First-principles data

## Ta-Pt-Ag compound TaPt2Ag (P4/mmm), in the unit cell of HfPt2Ag
rev-vdW-DF2 results
density of states within about 0.2 eV of the Fermi energy: 0.672 states/eV per atom
mean carrier speed at the Fermi energy: 3.948 10⁵ m/s

## Ga2Al2N3As (Cmm2)
HSE06 results
calculated band gap E_g: 0.30 eV

## Ta5Nb3Pt4 (I4mm)
r2SCAN+SOC results
formation enthalpy: -0.46 eV atom⁻¹

## CaPdBi2O6 (R3), on the lattice of SrPdBi2O6
DSH results
calculated band gap E_g: 2.99 eV

## TiNiSi4 (titanium nickel silicide) (R-3m), -0.75% [11-20] uniaxial strain
LDA results
atomic volume: 14.0 A^3/atom

## Sr2GeS4 (P21/m)
LDA results
atomic volume: 23.7 A^3/atom

## AgMnInTe3 (silver manganese indium telluride) (P1), +1.5% (100) biaxial strain
r²SCAN results
lattice parameter a: 4.494 angstrom
b: 6.542 angstrom
c-axis lattice parameter: 7.974 angstrom
mass per unit volume: 5.444 g cm⁻³
average nearest-neighbor distance: 2.753 angstrom
minimum first-shell coordination distance d_min of Ag: 2.790 angstrom

## PbGe7 (I-42m)
LDA results
remark: without LO-TO splitting
top zone-centre optical mode: 281 cm-1

## Ag6InSb (P-6m2)
M06-SX results
density of states within about 0.2 eV of the Fermi energy: 0.178 states/eV per atom

## ordered Cd0.6Hg0.4S0.8Te0.2 (Imm2), 1 GPa
Stillinger-Weber (force field) results
atomic volume: 26.1 A^3/atom

## hexagonal-diamond Ge, +1% [1-100] uniaxial strain
GFN1-xTB (tight binding) results
atomic volume: 24.5 A^3/atom
experiment: unstrained Ge (Fd-3m): volume = 22.64 Å³/atom (298 K, diffraction)

## PtTe2 (platinum telluride) (Fd-3m)
LDA results
atomic volume: 27.5 A^3/atom
experiment: PtTe2 (P-3m1): volume = 24.43 Å³/atom (diffraction)

## In4BAs5 (Imm2)
r²SCAN results
lowest optical-branch frequency at the BZ center (negative for an imaginary mode): 43.55 cm-1

## CdAlAsSe (R3m)
r²SCAN results
formation enthalpy: -0.68 eV atom⁻¹

## Na3Ag3As2 (sodium silver arsenide) (R-3m)
PET-OMat-S+D3(BJ) (machine-learned potential) results
elastic modulus C44: 10.43 GPa
highest Γ-point phonon frequency of the simulation cell: 263.6 cm-1
Poisson's ratio ν_H in the Hill approximation: 0.339
polycrystalline longitudinal elastic wave velocity v_l: 3.284 km/s
transverse acoustic velocity v_T in polycrystalline form: 1.620 km/s
Debye temperature from elastic wave velocities: 192.5 K

## Mg-Pd-Ga compound MgPd2Ga (Fm-3m)
PBEsol results
density of states within about 0.2 eV of the Fermi energy: 0.394 states/eV per atom
mean carrier speed at the Fermi energy: 8.621 10⁵ m/s
Voigt–Reuss–Hill shear modulus: 31.24 GPa
Young's modulus (Voigt–Reuss–Hill average): 87.22 GPa
elastic modulus C11: 149.3 GPa
elastic modulus C12: 135.0 GPa

## rock-salt CaO (Fm-3m)
revTPSS results
calculated band gap E_g: 3.74 eV
experiment: band gap = 6.9 eV (rocksalt)

## ordered Mg0.75Zn0.25Se (R-3m), 7.5 GPa
PBEsol results
remark: without LO-TO splitting
top zone-centre optical mode: 359 cm-1

## AgBC4N4 (P-43m), -2% uniaxial strain along [001]
PBEsol results
calculated band gap E_g: 4.14 eV

## ScMnAsO (P4/nmm), +0.5% (001) biaxial strain
r2SCAN+rVV10 results
calculated band gap E_g: 0.00 eV

## Hf-Mn-Au compound HfMnAu4 (P4/mmm), 4 GPa
rSCAN results
density of states within about 0.2 eV of the Fermi energy: 0.351 states/eV per atom
spin polarisation in the vicinity of the Fermi level: 15.04 %
maximum spin magnetic moment on a single atom: 4.156 μB

## L12 Ni3Sn, +0.8% [001] uniaxial strain
r²SCAN results
density of states within about 0.2 eV of the Fermi energy: 0.666 states/eV per atom
mean carrier speed at the Fermi energy: 1.502 10⁵ m/s
ΔE vs. the undeformed cell: 0.422 meV per atom
uniaxial normal stress (compression negative): 1.391 GPa

## cubic CaF2, under +2.25% shear between [110] and [001]
AM05 results
calculated smallest valence-to-conduction band gap at the same k-point: 7.558 eV
experiment: unstrained CaF2 (Fm-3m): smallest direct gap = 12.1 eV (far-UV reflectance)

## CsGeSbI6 (P312), 4 GPa
HSE06 results
volume change: -22.10 %

## ordered In0.2Al0.8P (R3m)
PET-OMAD-S (machine-learned potential) results
remark: without LO-TO splitting
top zone-centre optical mode: 462 cm-1

## Ga2AlAsSb2 (I-4m2), -2% [110] uniaxial strain
r²SCAN results
density of states within about 0.2 eV of the Fermi energy: 0.355 states/eV per atom

## Ta-Sn compound Ta5Sn (Cmmm)
rVV10 results
density of states within about 0.2 eV of the Fermi energy: 0.736 states/eV per atom

## Ga3NSb2 (I-4m2)
r²SCAN results
lowest optical-branch frequency at the BZ center (negative for an imaginary mode): 36.88 cm-1

## KTaAs2 (I-42d)
PBEsol results
formation enthalpy: -0.09 eV atom⁻¹

## ordered Mg0.25Zn0.5Cd0.25S0.75Se0.25 (Cm)
PET-OMAD-S (machine-learned potential) results
atomic volume: 22.1 A^3/atom

## antiperovskite Mn3ZnN (Pm-3m)
PET-OMat-S (machine-learned potential) results
formation enthalpy: -0.27 eV atom⁻¹

## Ni-In-Sn compound Ni3In2Sn (P6/mmm)
PBEsol results
lowest optical-branch frequency at the BZ center (negative for an imaginary mode): 85.40 cm-1
phonon-limited basal-plane resistivity at room temperature: 18.02 μΩ-cm
phonon-limited electrical resistivity ρ_c at room temperature: 4.665 μΩ-cm
electron-phonon coupling constant λ: 0.194
electron mean free path λ (300 K): 14.01 nm